Q: What does DFT (PBE) give for Ti2VCN2 (Imm2)?
A: The density of states within about 0.2 eV of the Fermi energy is 0.476 states/eV per atom.

Q: What does DFT (PBE) give for fluorite-type PtSn2?
A: The density of states within about 0.2 eV of the Fermi energy is 0.368 states/eV per atom and the avg. Fermi velocity vF is 9.069 10⁵ m/s.

Q: What does DFT (LDA) give for alpha-Co (P63/mmc) ((0001) in-plane biaxial strain of +3.6%)?
A: The density of states within about 0.2 eV of the Fermi energy is 0.921 states/eV per atom, the spin polarisation in the vicinity of the Fermi level is -53.23 % and the largest on-site spin moment is 1.605 μB.
Experimentally, unstrained Co (P63/mmc) has an ordered moment of 1.71 μB (powder, for Co).

Q: What does DFT (r2SCAN) give for VFe (Pm-3m) (remark: doubtful)?
A: The density of states within about 0.2 eV of the Fermi energy is 0.802 states/eV per atom, the avg. Fermi velocity vF is 3.698 10⁵ m/s, the spin polarisation in the vicinity of the Fermi level is 18.41 %, the polycrystalline shear modulus in the Voigt-Reuss-Hill approximation is 94.22 GPa, the modulus of elasticity (Hill average) is 223.1 GPa and the C11 is 239.4 GPa.
In the lab, it shows a shear modulus of 65.6 GPa (ultrasonic pulse-echo).